{"formula": "SrCu₂SiTe₄", "sg": "I222", "xc": "rev-vdW-DF2", "calculated Eg [eV]": 0.00}
{"formula": "Y4Hf3Zr3O18", "sg": "Cm", "case": "at 5 GPa", "xc": "r2SCAN", "calculated Eg [eV]": 3.43}
{"formula": "La₂Ag₃Au", "sg": "Pmm2", "xc": "HSE06", "calculated Eg [eV]": 0.00}
{"formula": "Pb₄SbAsBr₂", "sg": "I4̄m2", "case": "(001) plane strained biaxially by +4.5%, remaining dimensions unchanged", "xc": "MS0", "calculated Eg [eV]": 0.00}
{"formula": "Ti₂SiPTe₂", "sg": "P4̄m2", "xc": "r2SCAN+rVV10", "calculated Eg [eV]": 0.00}
{"formula": "elemental silicon", "sg": "P4₂/mnm", "xc": "optPBE-vdW", "calculated Eg [eV]": 1.31, "experimental value": "Si (adamantine, Fd-3m): band gap 1.12 eV (300 K)"}
{"formula": "L10 PtMn", "case": "(100) in-plane biaxial strain of +1%", "xc": "HSE03", "calculated Eg [eV]": 0.00, "experimental value": "unstrained PtMn (P4/mmm): band gap 0 eV (metallic, no gap)"}
{"formula": "TiFe4Ir", "sg": "F-43m", "case": "spins parallel", "xc": "LDA (VWN)", "calculated Eg [eV]": 0.00}
{"formula": "Li₂SrGeSe₄", "sg": "I4̄2m", "case": "under 1 GPa", "xc": "GAM", "calculated Eg [eV]": 1.48}
{"formula": "Mn₃WO₆", "sg": "R3̄", "xc": "HSEsol", "remark": "not the ground state", "calculated Eg [eV]": 2.34}
{"formula": "UCd₂O₅", "sg": "C2/c", "case": "(001) in-plane biaxial strain of +1%", "xc": "r2SCAN", "calculated Eg [eV]": 2.23}
{"formula": "alpha-gallia", "xc": "LDA", "calculated Eg [eV]": 2.77, "experimental value": "band gap 5.1 eV (α, corundum)"}
{"formula": "La₄AsPTe₂", "sg": "Pmm2", "case": "(001) in-plane biaxial strain of -1%", "xc": "HSE06", "calculated Eg [eV]": 0.00}
{"formula": "YGa", "sg": "Cmcm", "case": "uniaxial ε_[100] = +2%, ε⊥ = 0", "xc": "HSE12s", "calculated Eg [eV]": 0.00}
{"formula": "Pt2Mo-type VNi₂", "sg": "Immm", "case": "(001) in-plane biaxial strain of +3.6%", "xc": "LDA", "calculated Eg [eV]": 0.00}
{"formula": "TiWAs₂", "sg": "Pmc2₁", "xc": "HSE06", "calculated Eg [eV]": 0.00}